Simulation summary

Within r2SCAN, CsLiCoF4 (cesium lithium cobalt fluoride) [No. 123] is found to have a net magnetic moment of 0.00 μB/atom.

Within PBE, TiMoN2 (titanium molybdenum nitride) [No. 164] (remark: without LO-TO splitting) is found to have a highest zone-center phonon frequency of 593 cm-1.

B8 magnesium telluride (at p = 3 GPa) was studied in PBE+D3, where its volume equals 24.6 Å³/atom. In the lab, MgTe (P63mc) at ambient pressure shows a volume of 33.00 Å³/atom (diffraction).

Within PET-MAD-S 1.6 (machine-learned potential), Hf2Au [I4/mmm] (-1.5% biaxial strain in the (001) plane) is found to have an energy relative to the unstrained cell of 2.474 meV/atom and a mean in-plane stress, positive in tension of -1.411 GPa.

Co3Pt2Si10 [C2/m] was studied in MACE-MPA-0 (machine-learned potential), where its bulk modulus equals 170 GPa.

MgY2Te4 (magnesium yttrium telluride) [No. 187] was studied in PBE (remark: doubtful), where its mean electronic relative permittivity equals 6.918 and its long-wavelength refractive index (mean over directions) equals 2.630.

ordered Ge0.7Si0.3 [No. 160] was studied in PET-OMat-S (machine-learned potential), where its formation energy equals 0.02 eV/atom.

CoPtNi2 intermetallic [No. 47] was studied in PBE, where its density equals 12.59 g/cm³, its mean distance to the nearest neighbour equals 2.499 Å, its lattice constant a equals 2.620 Å, its lattice constant b equals 3.580 Å, its lattice constant c equals 5.223 Å and its mean distance from the Co site to its 12 nearest neighbours equals 2.558 Å.

Sc2Sb2SeTe5 [No. 6] was studied in PET-MAD-S 1.6 (machine-learned potential) (remark: without LO-TO splitting), where its highest zone-center phonon frequency equals 241 cm-1.

α-MgCl2 [R-3m] was studied in MACE-MPA-0+D3(BJ) (machine-learned potential), where its lowest optical phonon at the zone centre (negative if imaginary) equals 155.2 cm⁻¹.

Within PBEsol, Cd4SiS6 [No. 9] ([010], [100] shear strain component = +5.4%) is found to have a mean distance to the nearest neighbour of 2.338 Å, a shortest distance from S to its first shell of neighbours of 2.111 Å and a longest distance from S to its first shell of neighbours of 2.545 Å.

Nb3Al3C5 (niobium aluminum carbide) [No. 194] was studied in PET-MAD-S 1.6 (machine-learned potential) (remark: without LO-TO splitting), where its highest zone-center phonon frequency equals 870 cm-1.